Simulation summary

Calculations on Ba2Au3Sb3O8 (space group R32) (at 5 GPa) with DFT (PBE) yield a volume of 16 A^3/atom.
With AM05, we obtain for ZrSnS₄ (space group Cmmm, #65) a volume of 23 A^3/atom.
Calculations on TiMoN2 (space group P-6) with PW91 yield a volume of 11 A^3/atom.
Calculations on Mo2N (space group I41/amd) (+3.6% biaxial strain in the (001) plane) with DFT (PBEsol) yield a volume of 12 A^3/atom. As measured, unstrained Mo2N (I41/amd) has a volume of 11.76 Å³/atom (diffraction).
Calculations on La₃Sn₄ (space group Cmcm, #63) (uniaxial strain ∥ [010]: -2.25%) with DFT (PBE) yield a volume of 31 A^3/atom.
Calculations on Li3Co2VO6 (space group C2/m) with MACE-MPA-0 (machine-learned potential) yield a volume of 9 A^3/atom.
With PET-OMat-S (machine-learned potential), we obtain for ordered Ga₀.₅Al₀.₅Sb (space group P4̄m2, #115) a volume of 30 A^3/atom.
Calculations on Cs₂Sr₂Cl₃I₃ (space group P4̄m2, #115) with PET-OMAD-S (machine-learned potential) yield a volume of 43 A^3/atom.
Calculations on InGa₃Al₂P₆ (space group P3m1, #156) with WC yield a volume of 21 A^3/atom.
With rev-vdW-DF2, we obtain for AlB5N3P3 (space group P3m1) a volume of 13 A^3/atom.
Calculations on Ga₃AlSbPAs₂ (space group Pm, #6) ((001) biaxial strain, ε = -0.75%) with DFT (PBEsol) yield a volume of 23 A^3/atom.
With PBE+D3(BJ), we obtain for HfZrS4 (space group P-3m1) (-1.6% biaxial strain in the (0001) plane) a volume of 21 A^3/atom.
Calculations on CuGeO2 (space group P4/nmm) (at 5 GPa) with SevenNet-l3i5 (machine-learned potential) yield a volume of 14 A^3/atom.
Calculations on CO2 (space group P6222) with DFT (PBE) yield a volume of 8 A^3/atom. Measurements on CO2 (Pa-3) find a volume of 14.82 Å³/atom (150 K, diffraction).
Calculations on InGa₂P₂Sb (space group P3m1, #156) with r²SCAN+rVV10 yield a volume of 25 A^3/atom.
Calculations on SbGaAs₂ (space group P4̄m2, #115) with DFT (PBE) yield a volume of 29 A^3/atom.
With AM05, we obtain for TaAl₂ (space group P6₂22, #180) (at 12 GPa) a volume of 15 A^3/atom.
With GFN1-xTB (tight binding), we obtain for SnGeSi₁₀ (space group Cm, #8) ((001) biaxial strain, ε = +1.2%) a volume of 23 A^3/atom.
With SevenNet-l3i5 (machine-learned potential), we obtain for cubic perovskite strontium stannate (at 12 GPa) a volume of 13 A^3/atom. Experiment gives SrSnO3 (Pnma) at ambient pressure a volume of 13.07 Å³/atom (diffraction).
Calculations on WMoS₃Te (space group P3m1, #156) ((0001) biaxial strain, ε = +1.5%) with PBE+D3(BJ) yield a volume of 19 A^3/atom.
Calculations on AlB4N3As2 (space group Cm) (at 1 GPa) with r²SCAN+D3(BJ) yield a volume of 13 A^3/atom.
With DFT (PBEsol), we obtain for Li₂SbAsO₆ (space group R3̄, #148) (ordering with R3̄ symmetry, 0% of pairs unlike) a volume of 10 A^3/atom.
Calculations on TiVFe₂ (space group P4/mmm, #123) ((001) biaxial strain, ε = -1%) with MACE-MPA-0 (machine-learned potential) yield a volume of 12 A^3/atom.
Calculations on Li₂IrIn (space group F4̄3m, #216) (at 5 GPa) with DFT (r2SCAN) yield a volume of 15 A^3/atom. As measured, Li2IrIn (Fm-3m) at ambient pressure has a volume of 17.01 Å³/atom (diffraction).
Calculations on Ti₃Ni₄ (space group R3̄, #148) with DFT (PBEsol) yield a volume of 13 A^3/atom. As measured, it has a volume of 13.23 Å³/atom (diffraction).
Calculations on Cu₂InScO₄ (space group P2/m, #10) with MACE-MPA-0 (machine-learned potential) yield a volume of 14 A^3/atom.
With DFT (PBE), we obtain for WN (space group P63/mmc) a volume of 10 A^3/atom. When WN (P-6m2) is measured, the volume is 10.23 Å³/atom (diffraction).
With DFT (PBE), we obtain for Mg₃Fe₄Al₂ (space group P1̄, #2) a volume of 15 A^3/atom.
With DFT (PBEsol), we obtain for Ta₄AlC₃ MAX phase a volume of 13 A^3/atom. In the lab, it shows a volume of 12.64 Å³/atom (293 K, diffraction).
With MACE-MPA-0 (machine-learned potential), we obtain for stannite-type Cu₂CdSiTe₄ a volume of 29 A^3/atom.
Calculations on PbSiC₂ (space group P3m1, #156) with MACE-MPA-0 (machine-learned potential) yield a volume of 15 A^3/atom.
Calculations on SiO2 (space group P6322) (at 2 GPa) with PBEsol+D3(BJ) yield a volume of 14 A^3/atom. Experimentally, SiO2 (P3121) at ambient pressure has a volume of 12.58 Å³/atom (diffraction).